tetragonal CuAu₂SiTe₄ [I4̄, No. 82]
functional: r²SCAN+D3(BJ)-ATM+SOC
remark: doubtful: it includes the strain energy of another functional's geometry
formation energy per atom: -0.04 eV/atom

8H-silicon carbide [P6₃mc, No. 186], uniaxial strain ε = -1.5% along [11̄00]
functional: DFT (r2SCAN)
strain energy per atom: 3.647 meV atom⁻¹
uniaxial stress (tension positive): -7.558 GPa

hexagonal Ni₃W [P6₃/mmc, No. 194]
functional: EAM (force field)
atomic volume: 11.7 Å³ per atom

orthorhombic ordered Mg₀.₇₅Zn₀.₂₅O [Cmmm, No. 65]
functional: DFT (PBEsol)
atomic volume: 9.4 Å³ per atom

tetragonal ZrRb₂Cl₄Br₂ [I4/mmm, No. 139]
functional: hybrid DFT (HSE06)
calculated direct gap E_g,dir: 4.321 eV
experiment: ZrRb2Cl4Br2 (alloy, Fm-3m): optical gap 3.78 eV (optical band gap)

chalcopyrite zinc tin nitride, (001) in-plane biaxial strain of -1%
functional: PET-MAD-S 1.6 (machine-learned potential)
remark: without LO-TO splitting
highest phonon wavenumber at q = 0 (without LO–TO splitting): 662 cm⁻¹

rhombohedral ZnHg₂CdTe₄ [R3m, No. 160]
functional: DFT (r2SCAN)
lowest zone-centre optic mode frequency (negative when imaginary): 17.67 cm⁻¹

tetragonal ordered Sr₁.₅Ca₀.₅Mg [P4/mmm, No. 123], keeping the Ba₃CaMg₂ lattice
functional: DFT (r2SCAN)
ρ(300 K): 24.0 μΩ-cm

orthorhombic Pt₄CrV [Pmmm, No. 47], uniaxial strain ε = -3% along [010]
functional: AM05
D(E) averaged from about 0.2 eV below to about 0.2 eV above E_F: 0.895 states/eV per atom
spin polarization near the Fermi level: 20.33 %
max. atomic spin moment m_s: 1.686 Bohr magnetons

cubic nickel germanide (NiGe) [P2₁3, No. 198]
functional: r²SCAN+SOC
atomic volume: 12.7 Å³ per atom
experiment: NiGe (Pnma): volume 13.40 Å³/atom (diffraction)

rhombohedral Ra₄As₃PH₄ [R3m, No. 160]
functional: r²SCAN+D3(BJ)
hole effective mass (harmonic mean over directions): 0.325 m₀

hexagonal Ga₃Pd₂Sr [P6/mmm, No. 191]
functional: PET-OMat-S (machine-learned potential)
atomic volume: 19.3 Å³ per atom

rock-salt RbCl [Fm-3m]
functional: DFT (PBEsol)
K_0: 17 GPa
experiment: bulk modulus 15.6 GPa (rocksalt, 293 K)

monoclinic SbS₂ [C2/m, No. 12], (001) in-plane biaxial strain of -1%
functional: PET-MAD-S 1.6+D3(BJ) (machine-learned potential)
strain energy per atom: 1.358 meV atom⁻¹
mean in-plane normal stress in the tension-positive convention: -0.956 GPa

trigonal Al₃PtTi₂ [P3m1, No. 156]
functional: EAM (force field)
remark: doubtful: it relaxed to a cell whose proportions differ from the given one's by over 8%
atomic volume: 16.5 Å³ per atom

rhombohedral BiOsBa₂O₆ [R3̄, No. 148], under 6 GPa pressure
functional: HISS
remark: not the ground state; without LO-TO splitting
highest phonon wavenumber at q = 0 (without LO–TO splitting): 826 cm⁻¹

monoclinic silica (SiO₂) [Cc, No. 9], (010) in-plane biaxial strain of +1.6%
functional: mBEEF
strain energy per atom: 1.537 meV atom⁻¹
mean in-plane normal stress in the tension-positive convention: 1.491 GPa

tetragonal Pt₈Hf [I4/mmm, No. 139]
functional: HISS
D(E) averaged from about 0.2 eV below to about 0.2 eV above E_F: 0.675 states/eV per atom

tetragonal AlBN₂ [P4̄m2, No. 115], under 5 GPa pressure
functional: DFT (r2SCAN)
unit-cell parameter a: 2.784 Å
c-axis length: 4.092 Å
calculated density: 3.446 g/cm³
average nearest-neighbor distance ⟨d_NN⟩: 1.685 Å
distance from boron to the closest atom in its first coordination shell: 1.638 Å
maximum distance from B to its first-shell neighbors: 1.638 Å

monoclinic Sn₂Ge₄Se₂TeS₃ [Cm, No. 8]
functional: DFT (r2SCAN)
remark: doubtful: it relaxed to a cell whose proportions differ from the given one's by over 8%
atomic volume: 24.9 Å³ per atom

tetragonal niobium arsenide (NbAs) [I4₁md, No. 109]
functional: DFT (r2SCAN)
remark: without LO-TO splitting
highest phonon wavenumber at q = 0 (without LO–TO splitting): 268 cm⁻¹
experiment: highest zone-centre phonon 268 cm⁻¹ (at room temperature, by Raman spectroscopy, on a single crystal)

Heusler InAg₂La
functional: hybrid DFT (HSE06)
formation energy per atom: -0.43 eV/atom

trigonal V₂HfS₂Se₄ [P3m1, No. 156]
functional: HISS
max. atomic spin moment m_s: 1.739 Bohr magnetons

zinc-blende CdTe [F-43m], +3.38% shear strain between [001] and [110]
functional: DFT (r2SCAN)
calculated direct gap E_g,dir: 1.074 eV
experiment: unstrained CdTe (β, F-43m): band gap 1.44 eV (300 K)